First-principles data

Task: estimate the r²SCAN result for cubic potassium sodium arsenide KNa2As (No. 225).
Answer: mean electron mass 0.13 m_e

Task: estimate the r²SCAN result for monoclinic CdBiS2Br (No. 12).
Answer: lattice constant a 13.07 Å, lattice constant b 4.030 Å, lattice constant c 9.653 Å, density 6.080 g/cm³, mean distance to the nearest neighbour 2.648 Å and β of the conventional cell 91.58 °
Experimentally, it has a = 12.977 Å (293.15 K, X-ray diffraction, on the paper's own axes).